Within optB88-vdW, Ni₃Pd₂PtSi₃ (Pm, no. 6) is found to have an atomic volume of 13.4 A^3/atom.
Within DFT-PBEsol, ScGa₂InN₄ (P3m1, no. 156) (under uniaxial strain of -1% in the [0001] direction) (remark: without LO-TO splitting) is found to have an ω_max(Γ) of 682 cm^-1.
Cu₂Co₃ (Immm, no. 71) (under uniaxial strain of -0.8% in the [100] direction) was studied in MEAM (force field), where its atomic volume equals 11.6 A^3/atom.
Within DFT (LDA), NbSnPb₂O₆ (P4/mmm, no. 123) is found to have a theoretical density of 9.217 g cm⁻³, a mean distance to the closest neighbouring atom of 2.158 angstrom, an a of 4.025 angstrom, a cell length c of 8.029 angstrom and a ⟨d⟩ from the Nb site to its 6 NNs of 1.994 angstrom.
Within DFT-PBEsol, TiO2(B) (C2/m) (-3% biaxial strain in the (001) plane) is found to have an atomic volume of 11.5 A^3/atom. Measurements on unstrained TiO2 (P42/mnm) find a volume of 10.41 Å³/atom (diffraction).
bcc chromium (under 6 GPa pressure) was studied in DFT (LDA), where its atomic volume equals 10.7 A^3/atom. Experiment gives Cr (Im-3m) at ambient pressure a volume of 11.99 Å³/atom (diffraction).
Within GLLB-SC, potassium antimonide (K₃Sb) (P6₃/mmc, no. 194) (under 4 GPa pressure) (remark: doubtful) is found to have a reciprocal of the direction-averaged inverse hole effective mass of 1.690 m0.
Within DFT-PBE, WHfO₄ (P2₁, no. 4) (under uniaxial strain of +1.2% in the [100] direction) is found to have a total energy per atom referenced to zero strain of 1.135 meV/atom and a uniaxial stress σ (positive in tension) of 2.919 GPa.
Within DFT-PBEsol, chalcopyrite silver indium selenide (ε_biax = +1% in the (001) plane) is found to have a frequency of the lowest Γ-point optical mode (negative values denote imaginary frequencies) of 26.10 cm^-1.
Within MACE-MPA-0 (machine-learned potential), TiCu (Pmma) (remark: doubtful: the cell is unstable against strain in DFT) is found to have a bulk modulus of 121 GPa.
B2 CdAu (Pm3̄m, no. 221) was studied in DFT (r2SCAN) (remark: without LO-TO splitting), where its ω_max(Γ) equals 114 cm^-1.
Os₂RbO₆ beta-pyrochlore (under uniaxial strain of +3% in the [001] direction) was studied in PET-MAD-S 1.6 (machine-learned potential), where its atomic volume equals 14.5 A^3/atom. In experiments on unstrained Os2RbO6 (Fd-3m), the volume is 14.34 Å³/atom (2 K, diffraction).
gold (Au) was studied in MACE-MPA-0 (machine-learned potential), where its G_VRH equals 19.48 GPa, its polycrystalline Young's modulus (Hill) equals 55.76 GPa, its C11 equals 151.0 GPa, its C12 equals 127.2 GPa and its C44 equals 27.17 GPa. Experiment gives it a shear modulus of 28 GPa (hard), a Young's modulus of 78 GPa (fcc), a C11 of 186 GPa (fcc, single crystal, 298 K), a C12 of 166 GPa (single crystal) and a C44 of 45.4 GPa (single crystal, 0 K).
Within PET-MAD-S 1.6 (machine-learned potential), ordered Si₀.₂₅Ge₀.₇₅ (P3m1, no. 156) is found to have a formation energy per atom of 0.01 eV/atom.
MoTiSi₂ (Pmm2, no. 25) was studied in DFT (r2SCAN), where its mean density of states in a window of roughly ±0.2 eV centred on E_F equals 0.426 states/eV per atom and its mean Fermi speed equals 5.638 10⁵ m/s.
Within DFT (LDA), Ca3Au8 (Im-3m) (at 6 GPa) is found to have an atomic volume of 19.7 A^3/atom.
Within DFT-PBEsol, O3-sodium cobalt oxide (under uniaxial strain of -3% in the [0001] direction) (remark: doubtful) is found to have an ε_s of 10.9.
InSc₅N₆ (C2/m, no. 12) (ε_biax = -1% in the (100) plane) was studied in PET-OMat-S (machine-learned potential), where its total energy per atom referenced to zero strain equals 3.178 meV/atom and its half-trace of the in-plane stress tensor (compression negative) equals -4.350 GPa.
SnSi₄C (P3m1, no. 156) ((0001) in-plane biaxial strain of +1.6%, no out-of-plane cell relaxation) was studied in DFT-PBEsol, where its computed electronic band gap equals 0.00 eV.
Within PET-OMAD-S (machine-learned potential), ordered CdS₀.₅Te₀.₅ (P3m1, no. 156) (ε_biax = +1.5% in the (0001) plane) is found to have a total energy per atom referenced to zero strain of 3.048 meV/atom and a half-trace of the in-plane stress tensor (compression negative) of 1.107 GPa.
A nanosheet of ReWS₃Se was studied in PET-OMat-S (machine-learned potential), where its formation energy per atom equals -0.54 eV/atom.
Al₃In₃P₄As₂ (Cm, no. 8) (ε_biax = -0.8% in the (010) plane) was studied in HSE06@PBE, where its computed electronic band gap equals 2.21 eV.
Within DFT (r2SCAN), vacancy-ordered double perovskite Rb2SnBr6 (Fm-3m) is found to have a theoretical density of 4.109 g cm⁻³, a mean distance to the closest neighbouring atom of 2.884 angstrom, an a of 10.75 angstrom and a ⟨d⟩ from the Rb site to its 12 NNs of 3.802 angstrom. As measured, it has a = 10.6 Å (J1_1 (K2PtCl6 type), diffraction).
Within SevenNet-0 (machine-learned potential), rutile-type chromium dioxide (under uniaxial strain of +0.5% in the [001] direction) is found to have a total energy per atom referenced to zero strain of 0.145 meV/atom and a uniaxial stress σ (positive in tension) of 0.907 GPa.
Within PBE+D3(BJ), TaBiSe₄ (P6̄m2, no. 187) is found to have an a of 3.556 angstrom, a cell length c of 13.20 angstrom, a theoretical density of 8.107 g cm⁻³, a mean distance to the closest neighbouring atom of 2.751 angstrom, a shortest Se–neighbor distance in the first coordination shell of 2.628 angstrom and a maximum distance from Se to its first-shell neighbors of 2.875 angstrom.
Within GLLB-SC, Tl₃AsS₃ (R3m, no. 160) (shear strain of +4.5% between the [0001] and [112̄0] directions) is found to have a reciprocal of the direction-averaged inverse hole effective mass of 0.465 m0.
SnSi₄CGe₄ (R3m, no. 160) was studied in PET-MAD-S 1.6 (machine-learned potential), where its formation energy per atom equals 0.30 eV/atom.
In₂Ga₂Sr (Imm2, no. 44) (ε_biax = -0.8% in the (010) plane) was studied in DFT-PBE, where its maximum distance from In to its first-shell neighbors equals 2.924 angstrom and its perpendicular strain ε_⊥ along the (010) normal equals 0.789 %.
Within SevenNet-0 (machine-learned potential), Pt₃MgCaO₈ (R3m, no. 160) is found to have an atomic volume of 13.0 A^3/atom.
Within DFT (r2SCAN), MnZn3 (Pm-3m) (remark: not the ground state) is found to have a magnetization M of 0.82 μ_B/atom.
ZnHgSTe (R3m, no. 160) was studied in Stillinger-Weber (force field), where its C44 equals 21.02 GPa.
PZT 50/50 (Pb₂ZrTiO₆) (Pmm2, no. 25) (shear strain of +2.25% between the [100] and [001] directions) was studied in DFT (LDA), where its total energy per atom referenced to zero strain equals -0.641 meV/atom and its shearing stress (τ) equals 0.255 GPa.